K9Y3Si12O32F2 (P-1): calculated and measured properties

### Volume
| source | value | notes |
|---|---|---|
| r2SCAN | 15.06 Å³/atom | calculated |
| measured | 14.94 Å³/atom | 298 K, diffraction |